Computed values

In the lab, CsPO2S (P21/c) shows a volume of 23.69 Å³/atom (diffraction). r2SCAN+rVV10 gives CsPO₂S (space group P1̄, no. 2) an average volume per atom of 22.6 Å^3/atom.